{"compound": "cesium bismuth telluride (CsBi4Te6)", "space_group": "C2/m", "method": "PBE+D3", "volume per atom [Å3/atom]": 36, "experiment": "volume = 36.49 Å³/atom (293 K, diffraction)"}
{"compound": "YLF (LiYF4)", "method": "BEEF-vdW", "volume per atom [Å3/atom]": 13, "experiment": "volume = 11.93 Å³/atom (diffraction)"}